## ScPd₂Cu [P4/mmm]
PET-OMAD-S (machine-learned potential) results
remark: without LO-TO splitting
highest Γ-point phonon frequency: 233 cm⁻¹

## Ti₂IrNi₃ [R-3m]
AM05 results
atomic volume: 13 Å³/atom

## Ti₃TaIn₂ [P4/mmm]
MACE-MPA-0 (machine-learned potential) results
atomic volume: 19 Å³/atom

## Zr5Al [Cmmm]
DFT (PBEsol) results
formation energy: -0.2 eV per atom

## ZnHgIn₂F₁₀ [P-1]
DFT (PBEsol) results
K_0: 35 GPa

## Cu3Au-type VIr₃
PBEsol+DMFT results
largest persistent d-electron local moment in the paramagnet: 0.147 μ_B
instantaneous d-shell moment (maximum over sites): 1.819 μ_B
mass enhancement factor: 1.093

## BeCd₄SSe₄ [R3m]
PET-OMat-S (machine-learned potential) results
formation energy: -0.6 eV per atom

## Pb₂Cd₂S₃Te [Cm], uniaxially strained by +1.6% along [010]
PBE0 results
calculated direct band gap: 2.349 eV

## MnCo₂Al₃ [P4/mmm]
DFT (PBEsol) results
K_0: 175 GPa

## InGa2AsSb2 [Cm]
DFT (PBEsol) results
atomic volume: 28 Å³/atom

## TaPdNi₂Ge₂ [P4mm]
DFT (PBEsol) results
magnetic moment per atom: 0.0 Bohr magnetons per atom

## LaNiAl₂ [Cmcm]
DFT (PBEsol) results
density of states N(E) averaged over approximately E_F ± 0.2 eV: 0.616 states/eV per atom
modulus of rigidity (Hill average): 42.87 GPa
polycrystalline Young's modulus (Hill): 109.8 GPa
polycrystalline Poisson's ratio ν (Hill average): 0.280
longitudinal sound speed in the polycrystalline material: 5.088 km/s
S-wave velocity of the polycrystalline material: 2.811 km/s

## zinc blende calcium oxide
AM05 results
atomic volume: 18 Å³/atom
expt.: CaO (Fm-3m): volume = 13.95 Å³/atom (298 K, diffraction)

## Ag₂HgSnS₂Se₂ [Fmm2]
DFT (PBEsol) results
K_0: 57 GPa

## MgSO₄ (magnesium sulfate) [I-4], uniaxially strained by +0.5% along [001]
PET-OMat-S (machine-learned potential) results
energy difference ΔE with respect to the unstrained lattice: 0.025 meV per atom
uniaxial tensile stress (negative in compression): 0.075 GPa

## TiRhPdAg [Pmmm]
DFT (PBEsol) results
remark: without LO-TO splitting
highest Γ-point phonon frequency: 237 cm⁻¹